- Cu2ZnSnS4 (space group I-42m), +0.75% uniaxial strain along [110]: HSE06 atomic volume 20 A^3/atom [experimental value: unstrained Cu2ZnSnS4 (I-4): volume = 20.02 Å³/atom (293 K, diffraction)]
- LaAu2CdGa2 (space group P-3m1, No. 164): r²SCAN atomic volume 21 A^3/atom
- Ir8CuAg (space group P4/m): MACE-MPA-0 (machine-learned potential) atomic volume 14 A^3/atom
- cubic BaFeO3, ε_[001] = -1.2%, uniaxial: r²SCAN atomic volume 12 A^3/atom [experimental value: unstrained BaFeO3 (R3m): volume = 13.08 Å³/atom (293 K, diffraction)]
- ordered SnS0.2Te0.8 (space group Imm2, No. 44), under 2 GPa pressure: r²SCAN atomic volume 30 A^3/atom
- ordered Cd0.6Hg0.4Se0.8Te0.2 (space group Imm2, No. 44): LDA atomic volume 29 A^3/atom
- ordered MgSnP0.5As1.5 (space group Pm, No. 6): MACE-MPA-0 (machine-learned potential) atomic volume 28 A^3/atom
- TlNiGaF6 (space group P312, No. 149): optB88-vdW atomic volume 16 A^3/atom